DFT results

Calculations on S (No. 152) with PET-MAD-S 1.6 (machine-learned potential) (remark: doubtful: it relaxed to a cell whose proportions differ from the given one's by over 8%) yield a volume of 27.6 Å³ per atom. In experiments on S (Fddd), the volume is 25.76 Å³/atom (298 K, diffraction).
With PBE, we obtain for FeSb (P63/mmc) (remark: not the ground state; doubtful) a volume of 18.4 Å³ per atom.
With SevenNet-0 (machine-learned potential), we obtain for SnSiGe (Cm) a volume of 26.2 Å³ per atom.
Calculations on rock-salt TiN (No. 225) (-2% (110) biaxial strain) with PBEsol yield a volume of 9.0 Å³ per atom. In the lab, unstrained TiN (Fm-3m) shows a volume of 9.49 Å³/atom (diffraction).
Calculations on Cr1 N1 Si1 Ti1 (No. 160) with MACE-MPA-0 (machine-learned potential) yield a volume of 11.4 Å³ per atom.
Calculations on HfZn3 (Pm-3m) with r2SCAN+rVV10 yield a volume of 15.8 Å³ per atom.
Calculations on Bi2 Pb1 Te4 (No. 119) with GFN1-xTB (tight binding) yield a volume of 32.3 Å³ per atom.
With LDA, we obtain for ordered Sr0.5Ba0.5HfO3 (No. 123) a volume of 13.5 Å³ per atom.
Calculations on Ba2 O9 Sr1 Ti3 (No. 156) (uniaxial [1-100] strain of -2%) with MACE-MPA-0+D3(BJ) (machine-learned potential) yield a volume of 12.6 Å³ per atom.
Calculations on Al2 O6 Pb1 Sr1 (No. 123) with PBE yield a volume of 11.2 Å³ per atom.
With MACE-MPA-0 (machine-learned potential), we obtain for In1 K1 S2 (No. 166) (+0.75% (0001) biaxial strain) a volume of 24.8 Å³ per atom. Experiment gives unstrained In1 K1 S2 (C2/c) a volume of 27.91 Å³/atom (diffraction).
Calculations on Ag2 Ge1 Mg1 Te4 (No. 82) (-1.6% (001) biaxial strain) with PBEsol yield a volume of 30.6 Å³ per atom.
Calculations on S1 Sb2 Te2 (No. 160) with PBE+D3(BJ) yield a volume of 28.4 Å³ per atom.
With PBEsol, we obtain for ordered Zr0.25Ti0.75Si (No. 6) (uniaxial [100] strain of -2.4%) a volume of 15.1 Å³ per atom.
Calculations on ZnTiCo6C2 (P4/mmm) with r²SCAN yield a volume of 10.2 Å³ per atom.
Calculations on N4 W1 Zr3 (No. 187) with r²SCAN yield a volume of 11.5 Å³ per atom.
Calculations on Ba3Zr2SnO9 (P4/mmm) (at 4 GPa) with r²SCAN yield a volume of 14.3 Å³ per atom.
With PBE, we obtain for Pb2SnZr3O9 (P4/mmm) a volume of 14.6 Å³ per atom.
Calculations on Li2 Nb1 O6 V1 (No. 146) with SevenNet-l3i5 (machine-learned potential) yield a volume of 11.0 Å³ per atom.
Calculations on Ni1 Ru1 Si4 (No. 166) with PBE yield a volume of 14.5 Å³ per atom.
Calculations on Al3 Ga4 N7 (No. 160) with PBEsol yield a volume of 11.0 Å³ per atom.
Calculations on AgInPb2 (P-6m2) with r²SCAN yield a volume of 28.2 Å³ per atom.
Calculations on Al2 Ge2 Te5 (No. 164) (at 2 gigapascals) with rev-vdW-DF2 yield a volume of 26.0 Å³ per atom.
With PBE, we obtain for Nb1 S5 Ta1 (No. 74) a volume of 24.9 Å³ per atom.
Calculations on PbCaTi2O6 (P4/mmm) (at 3 GPa) with PBE yield a volume of 11.9 Å³ per atom.
Calculations on ε-InSe with r2SCAN+D4 yield a volume of 29.8 Å³ per atom.
With GFN1-xTB (tight binding), we obtain for Nb1 Ti9 (No. 187) (uniaxial [0001] strain of -1.5%) a volume of 17.1 Å³ per atom.
Calculations on As2 Ga4 N1 P1 (No. 111) (ordered Imm2 structure with 100% unlike-atom pairs) with PBEsol yield a volume of 18.8 Å³ per atom.
Calculations on Mo3Fe3Al2C2 (P-4m2) (at 4 GPa) with PBE yield a volume of 12.4 Å³ per atom.
Calculations on cubic InAs (No. 216) with LDA yield a volume of 27.4 Å³ per atom. In experiments on InAs (F-43m), the volume is 27.79 Å³/atom (diffraction).
With PBEsol, we obtain for Al1 As2 Ga2 P1 (No. 119) (uniaxial [100] strain of -0.75%) a volume of 21.8 Å³ per atom.
Calculations on ordered Sc0.6Al0.4N (No. 166) (uniaxial [11-20] strain of +0.75%) with PET-OMat-S (machine-learned potential) yield a volume of 10.3 Å³ per atom.